With DFT-PBEsol, we obtain for monoclinic B2CoNi (P21/m, monoclinic) a density of states within about 0.2 eV of the Fermi level of 0.467 states/eV per atom.

With HSE06@PBE, we obtain for trigonal AlAs3Ga2 (P3m1, trigonal) a computed band gap of 1.4 eV.

Calculations on cubic CaFeH6Mg (F-43m, cubic) (+1.5% (110) biaxial strain, out-of-plane dimension fixed) with DFT (LDA) yield an energy relative to the unstrained cell of 1.793 meV/atom and a mean in-plane stress, positive in tension of 2.634 GPa.

Calculations on MnB2 (P6/mmm) (-1.5% biaxial strain in the (0001) plane) with SevenNet-l3i5 (machine-learned potential) yield a volume of 7 Å³ per atom. Measurements on unstrained MnB2 (P6/mmm) find a volume of 7.92 Å³/atom (diffraction).

Calculations on orthorhombic HfO4Zr (Pmc21, orthorhombic) with RPBE yield a volume of 22 Å³ per atom.

With r2SCAN+rVV10, we obtain for monoclinic HfSSe (C2/m, monoclinic) a lowest optical phonon at the zone centre (negative if imaginary) of 56.60 cm⁻¹.

Calculations on orthorhombic Ca2FeNbO6 (Pmm2, orthorhombic) with PET-OMat-S (machine-learned potential) yield a lowest optical phonon at the zone centre (negative if imaginary) of 61.82 cm⁻¹.

Calculations on an isolated sheet of H2MnO2 (isotropic in-plane strain of -1%) with DFT (r2SCAN) yield an ionization energy of 2.1 eV.

With SevenNet-0 (machine-learned potential), we obtain for trigonal GaIn5N6 (P3m1, trigonal) (uniaxial strain ε = +1.2% along [0001]) an energy relative to the unstrained cell of 1.174 meV/atom and a uniaxial stress, positive in tension of 2.066 GPa.

Calculations on wurtzite AsGa (P63mc, hexagonal) (under 2 GPa) with PBE0 yield a computed smallest direct gap of 1.680 eV. In experiments on AsGa (sphalerite, F-43m) at ambient pressure, the band gap is 1.43 eV (at Γ).

Calculations on tetragonal FeNiPt2 (P4/mmm, tetragonal) with DFT-PBEsol yield a volume of 13 Å³ per atom.

Calculations on an isolated sheet of MoSSe (constrained to the ZrSSe lattice) with PET-OMAD-S (machine-learned potential) yield a lowest optical phonon at the zone centre (negative if imaginary) of 56.98 cm⁻¹.

Calculations on monoclinic NVW (Cm, monoclinic) with DFT (LDA) yield a formation energy of -0.8 eV per atom.

With DFT (LDA), we obtain for rhombohedral Cr2Se3 (R-3, rhombohedral) (uniaxial strain ε = +0.75% along [0001]) a density of states within about 0.2 eV of the Fermi level of 0.170 states/eV per atom and a largest spin moment on one atom of 2.957 μB. Measurements on unstrained Cr2Se3 (R-3) find an ordered moment of 2.6 μB (for Cr, 6.5 K, quoted from the magnetic structure study of Adachi et al.).

With DFT-PBE, we obtain for orthorhombic HfO8Zr3 (Amm2, orthorhombic) (uniaxial strain ∥ [010]: +2.25%, transverse dimensions constant) an energy relative to the unstrained cell of 5.666 meV/atom and a uniaxial stress, positive in tension of 7.122 GPa.

Calculations on trigonal Mo3ReS5Se3 (P3m1, trigonal) with DFT-PBE yield a density of states within about 0.4 eV of the Fermi level of 0.245 states/eV per atom, a spin polarisation near the Fermi level of 16.19 % and a largest spin moment on one atom of 0.339 μB.

With MACE-MPA-0 (machine-learned potential), we obtain for CuIn2GeO6 (P-6m2) a shear modulus (Hill average) of 36.64 GPa, a Young's modulus (Hill average) of 101.5 GPa, an elastic constant C11 of 189.3 GPa, an elastic constant C12 of 149.3 GPa, an elastic constant C13 of 123.7 GPa and an elastic constant C33 of 167.5 GPa.

Calculations on tetragonal Ni (I4/mmm, tetragonal) with DFT-PBEsol (remark: doubtful: the cell is unstable against strain in DFT) yield an elastic constant C11 of 187.7 GPa, an elastic constant C12 of 276.1 GPa, an elastic constant C13 of 183.3 GPa, an elastic constant C33 of 334.0 GPa and an elastic constant C44 of 152.3 GPa.

Calculations on Sr4HfMn3O12 (Cmmm) with PBE+U yield a magnetic moment of 0.2 μB per atom.

With AM05, we obtain for monoclinic CdCrMnO4 (C2/c, monoclinic) (sheared by +1.8% between the [100] and [010] axes) a largest spin moment on one atom of 3.563 μB.

Calculations on orthorhombic MoW (Cmme, orthorhombic) (under biaxial strain of -1.6% in the (001) plane) with DFT-PBE yield a density of states within about 0.2 eV of the Fermi level of 0.547 states/eV per atom.

Calculations on trigonal AsGa3NP (P3m1, trigonal) with LDA (VWN) yield a density of states within about 0.2 eV of the Fermi level of 0.083 states/eV per atom.

Calculations on cubic perovskite CsCdF3 (Pm-3m) (+1% biaxial strain in the (001) plane) with DFT-PBEsol (remark: doubtful) yield a hole mass (harmonic mean over directions) of 0.971 m_e.

Calculations on cubic O2Si (Fd-3m, cubic) (uniaxial strain ε = -2.4% along [001]) with DFT-PBE yield an energy relative to the unstrained cell of 2.490 meV/atom and a uniaxial stress, positive in tension of -1.807 GPa.

With DFT (LDA), we obtain for rhombohedral AlGaP2 (R3m, rhombohedral) (-2.25% (11-20) biaxial strain, out-of-plane dimension fixed) an energy relative to the unstrained cell of 14.64 meV/atom and a mean in-plane stress, positive in tension of -5.365 GPa.

With DFT-PBEsol, we obtain for a sheet of InGaS2 (remark: doubtful) an ionization energy of 6.6 eV.

With DFT-PBEsol, we obtain for tetragonal Sn4Te5Zn (I4/mmm, tetragonal) a density of states within about 0.2 eV of the Fermi level of 0.175 states/eV per atom.

Calculations on monoclinic AlGa2Sb3 (Pm, monoclinic) with DFT (r2SCAN) yield a computed smallest direct gap of 0.693 eV.

With DFT-PBE, we obtain for chalcopyrite AgAlSe2 (I-42d, tetragonal) (constrained to the AgGaSe2 lattice) a hole mass (harmonic mean over directions) of 0.365 m_e.

Calculations on bronze-phase O2Ti (uniaxial strain ε = +3.6% along [010]) with Buckingham (force field) yield an energy relative to the unstrained cell of 13.17 meV/atom and a uniaxial stress, positive in tension of 9.493 GPa.

Calculations on orthorhombic GeMgO2 (Cmc21, orthorhombic) with MACE-MPA-0 (machine-learned potential) (remark: doubtful: it includes the strain energy of another functional's geometry) yield a formation energy of -1.8 eV per atom.

With PBE+D3(BJ), we obtain for rhombohedral AsIn2P (R3m, rhombohedral) a volume of 27 Å³ per atom.